Computed values

## TaNbN [P4/nmm], (100) surface, 6.3 Å film
GGA-PBE results
work function: 3.6 eV

## Al5P3As2 [Imm2, no. 44], (100) surface plane, 5.9 Å thick
GGA-PBEsol results
mean distance to the nearest neighbour: 2.363 Å
distance between the film's outermost nuclei: 4.485 Å
shortest distance between two atoms: 2.324 Å

## InGa2P2As [P3m1]
PET-OMAD-S (machine-learned potential) results
shear modulus (Hill average): 34.75 GPa
Young's modulus (Hill average): 89.10 GPa
elastic constant C11: 121.1 GPa
elastic constant C12: 43.80 GPa
elastic constant C13: 37.53 GPa
elastic constant C33: 133.2 GPa

## FeOCl-type ZrNI, 2D sheet, 2-layer-thick film
PBE+D3(BJ) results
electron effective mass: 0.28 m_e

## strontium calcium selenide (Sr3CaSe4) [Pm-3m, no. 221]
GGA-PBEsol results
hole mass (harmonic mean over directions): 0.389 m_e
shear modulus (Hill average): 30.25 GPa
Young's modulus (Hill average): 74.68 GPa
highest zone-centre vibration of the computed cell: 161.0 cm⁻¹
energy of mixing from SrSe and CaSe in the Fm-3m structure: 18.05 meV/atom
Poisson's ratio (Hill average): 0.235

## rock-salt LuS [Fm-3m, no. 225]
GGA-PBE results
density of states within about 0.2 eV of the Fermi level: 0.406 states/eV per atom
mean Fermi velocity: 9.514 10⁵ m/s

## Mo4SOSe3Te3 [Pm]
r2SCAN meta-GGA results
density of states within about 0.4 eV of the Fermi level: 0.273 states/eV per atom

## WMoS2Te2 [P3m1]
DFT-LDA results
calculated widest gap near the Fermi level: 0.382 eV
calculated gap between filled and empty levels: 0.382 eV

## beta-Si3N4 [P63/m], neutral N vacancy (site 2 of 2), 42-atom cell
r2SCAN+rVV10 results
net spin moment of the cell: 1 μB
largest spin moment on one atom: 0.052 μB

## ferroelectric orthorhombic ZrO2, (100) surface plane, 5.3 Å thick
GGA-PBEsol results
remark: doubtful: the cells may differ in a second way, such as a distortion that only some of them made, so their differences needn't come from the stated change
surface energy: 1.3 J/m2
measured: ZrO2 (amorphous): mean surface energy 0.7 J/m² (surface enthalpy, derived from calorimetric data)

## hafnium tin telluride (HfSnTe4) [I-4, no. 82], neutral vacancy on the Hf sublattice, -1.2% biaxial (001) strain, 30-atom supercell, elemental reference states
BLYP results
formation energy: 2.4 eV

## hafnium selenide (HfSe2) [P63/mmc, no. 194], 2D sheet, number of layers: 1
DFT-LDA results
calculated band gap: 0.8 eV
measured: bulk HfSe2 (P-3m1): band gap 1.1 eV

## Sb4Se3Te3 [P-1, no. 2]
PBE+D3(BJ) results
lattice constant a: 4.141 Å
lattice constant b: 7.133 Å
lattice constant c: 10.17 Å

## calcium germanide (CaGe2) [P-3m1, no. 164], (11-20) surface plane, 6.1 Å thick
rev-vdW-DF2 results
remark: doubtful: it includes the strain energy of another functional's geometry
surface energy: 0.9 J/m2

## Pd4SiGe3 [I4mm]
GGA-PBE results
formation energy: -0.4 eV/atom

## ZrTiO4 [I-4m2], (100) surface, 3.9 Å film
GGA-PBEsol results
electron affinity: 3.8 eV

## LaAlO3 [I4/mcm]
GGA-PBEsol results
lattice constant a: 5.335 Å
lattice constant c: 7.602 Å

## L12 AgPt3
SevenNet-l3i5 (machine-learned potential) results
volume: 16 Å³/atom
measured: volume 14.83 Å³/atom (diffraction)

## scandium gallium aluminum oxide (ScGa2AlO6) [R3, no. 146]
GGA-PBE results
lattice constant a: 5.093 Å
lattice constant c: 13.58 Å

## W2SSe3 [P3m1], Bi substituting for W (next to 3 S and 3 Se), 1 in 8
r2SCAN+rVV10 results
net spin moment of the cell: 0.998 μB
largest spin moment on one atom: 0.222 μB

## Ta3Cu [Pm-3m], (111) surface, 9.3 Å film
GGA-PBE results
work function: 4.6 eV

## Ag-Al compound Ag3Al4 [C2/m, no. 12]
MACE-MPA-0 (machine-learned potential) results
lowest optical phonon at the zone centre (negative if imaginary): 76.62 cm⁻¹

## WMoSSe3 [Cm], sheet, 2 layers
GLLB-SC results
hole mass (harmonic mean over directions): 1.370 m_e

## HfZr3CN3 [P3m1, no. 156], P at the C position, sublattice concentration 1/4
GGA-PBEsol results
density of states within about 0.4 eV of the Fermi level: 0.269 states/eV per atom